At the G0W0 with spin-orbit coupling level, Al6Ge5 (space group R-3c) shows a theoretical band gap of 0.81 eV.
In experiments on MgGeO3 (R-3), the highest zone-centre phonon is 719 cm⁻¹ (powder, 293 K, Raman spectroscopy). At the harmonic phonons in HSE06 (as a correction to r2SCAN's) level, magnesium metagermanate ilmenite (element: O) shows a lowest ω_opt(Γ) from HSE06 (< 0 if imaginary) of 205 cm^-1, a HSE06 hybrid-functional frequency of the top Gamma-point mode excluding the LO shift of 724 cm^-1, a HSE06 frequency of the lowest cell-doubling zone-boundary mode (imaginary modes shown as negative) of 117 cm^-1, a largest imaginary phonon frequency (HSE06, given as negative, 0 if none) of 0 cm^-1, a phonon ω_max (HSE06) of 760 cm^-1 and an average phonon frequency (HSE06) of 430 cm^-1.
According to HSE06, on the structure from r2SCAN+rVV10, Cu2BaO2 (space group I4_1/amd) has an ε_∞ (HSE06) of 4.78.
At the r2SCAN+U with the gap of HSE06, with independent particles level, CuCdAsO5H (space group Pnma) shows a k_film(248 nm) of 0.28 and a refractive index n of the film at 248 nm of 2.20.
According to r2SCAN with the coupling to phonons, ZrHf3O (space group C2/m) has an electronic heat capacity coefficient γ_el (r2SCAN functional) of 7.37 mJ/(mol K²).
According to r2SCAN, SrIn2P2 (space group P63/mmc) has a formation enthalpy of -0.79 eV per atom.
At the r2SCAN level, CrNaP2S6 (space group P2_1/c) shows a net spin moment of 0.00 μB per atom.
At the r2SCAN+U level, copper metavanadate (space group P-1) (remark: without scattering by spins) shows an a-axis lattice thermal conductivity κ_lat at 300 K (r2SCAN+U, phonon BTE) of 7.40 W/(m·K), a lattice thermal conductivity along the b axis at 300 K (BTE, r2SCAN+U) of 4.81 W/(m·K), a c-axis lattice thermal conductivity at 300 K from the Boltzmann transport equation with r2SCAN+U of 4.65 W/(m·K), a largest eigenvalue of κ_lat (r2SCAN+U, phonon BTE, T = 300 K) of 7.84 W/(m·K) and a r2SCAN+U BTE mean phonon thermal conductivity at 300 K neglecting phonon-isotope scattering of 5.26 W/(m·K).
As measured, NiMn (Pm-3m) has a volume of 13.23 Å³/atom (diffraction). According to r2SCAN, at 300 K with vibrations, B2 NiMn has an equilibrium volume at 300 K (r2SCAN + phonons) of 12.59 A^3/atom.
At the r2SCAN level, GaZn3LuO6(01-12) surface (space group R3m) shows a surface energy γ of 1.41 J m-2.
When GeO2 (P42/mnm) is measured, the shear modulus is 150.8 GPa (rutile structure, 298 K, isotropic average) and the Young's modulus is 378 GPa (tetragonal, isotropic average). At the r2SCAN level, tetragonal germania shows a G-modulus of 149 GPa and a Young's modulus of 373 GPa.
At the r2SCAN level, ZnKP (space group P6_3/mmc) shows a formation enthalpy of -0.59 eV per atom.